DFT results

crystal	symmetry	system	functional	result	measured
luzonite Cu3AsS4	-	-	r²SCAN	G-modulus 36 GPa; Young's modulus 94 GPa	Cu3AsS4 (phase not stated): shear modulus 47.5 GPa (298 K, ultrasound), Young's modulus 132 GPa (298 K)
Co2PdZn2	I4/mmm	-	GGA-PBEsol	maximum local magnetic moment 1.44 μ_B; saturation magnetic polarisation J_s 0.00 T; absolute spin polarisation at the Fermi level 0.00 %; E(lowest non-FM order) − E(FM) -11 meV per magnetic atom	-
MgZn2Be2Te5	P3m1	-	r2SCAN+rVV10	volume per atom 25.8 Å3/atom	-
AcRuO3	Pm-3m	-	r²SCAN	bulk modulus B_0 201 GPa	-
InAlSn	P-3m1	-	r²SCAN	net spin moment 0.00 μB/atom	-
Cs2Sr(TeO4)(TeO3)	P3m1	-	HSE	calculated electronic band gap 4.31 eV	-
Sc2CSe	R-3m	-	r²SCAN	mass density 4.60 g/cm^3; energy relative to competing phases 7 meV atom⁻¹; atomisation energy per atom 5.93 eV/atom; D(E_F) 0.05 per eV per atom	-
VCrGaN	P63mc	-	r²SCAN	maximum local magnetic moment 2.16 μ_B; saturation magnetic polarisation J_s 0.00 T; absolute spin polarisation at the Fermi level 0.00 %; E(lowest non-FM order) − E(FM) -55 meV per magnetic atom	-
Mg4NiO5	I4/m	-	r²SCAN	net spin moment 0.00 μB/atom	-
Ti2O3	C2	-	r2SCAN+U	mass density 4.41 g/cm^3	Ti2O3 (trigonal, R-3c): density 4.6 g/cm³
Nb11O14(AsO4)9	P-4	-	r²SCAN	net spin moment 0.00 μB/atom	-
HgZnAs2	P42/m	-	r²SCAN	volume per atom 27.1 Å3/atom	-
CrAg	P4/mmm	-	r²SCAN	volume per atom 16.3 Å3/atom	-
Ni3In2Bi5	P-3m1	-	r2SCAN+rVV10	mass density 8.46 g/cm^3; energy relative to competing phases 105 meV atom⁻¹; atomisation energy per atom 3.26 eV/atom; D(E_F) 0.37 per eV per atom	-
Li4AlBO2N2	Pmmn	(100) surface	r²SCAN	surface formation energy 1.04 J/m^2	-
K3Ni4Ta3O17	P3m1	-	HSE	calculated E_g (direct) 1.61 eV	-
NiMnSc2O6	R3	-	r2SCAN+U	bulk modulus B_0 185 GPa	-
V2SiO4	Fd-3m	-	the RPA on the spins' coupling (on r2SCAN+U's orbitals)	E_AFM − E_FM (RPA) -315 meV per magnetic atom	-
titanium dioxide (TiO2)	C2	-	HSE	calculated electronic band gap 4.40 eV	TiO2 (I41/amd): optical gap 3.2 eV (the edge, not the first allowed direct transition, at room temperature, by optical absorption)
BiInO3	Pnma	-	r²SCAN	G-modulus 60 GPa; Young's modulus 159 GPa	-
Cd3Cr9TeS15	P1	-	r²SCAN	ΔE_f -0.95 eV/atom	-
Pd2AuGaO5	P-3m1	-	r²SCAN	mass density 8.55 g/cm^3; energy relative to competing phases 98 meV atom⁻¹; atomisation energy per atom 3.98 eV/atom; D(E_F) 0.19 per eV per atom	-
Sr3RuSb3	P1	-	r²SCAN	mass density 5.45 g/cm^3; energy relative to competing phases 70 meV atom⁻¹; atomisation energy per atom 3.69 eV/atom; D(E_F) 0.22 per eV per atom	-
B1 calcium telluride	-	-	derived from diffusion Monte Carlo on cohesion (with LDA's fixed nodes) and from the RPA on formation and cohesion (on r2SCAN's orbitals)	RPA underestimation of the cohesive energy 0.27 eV/atom	-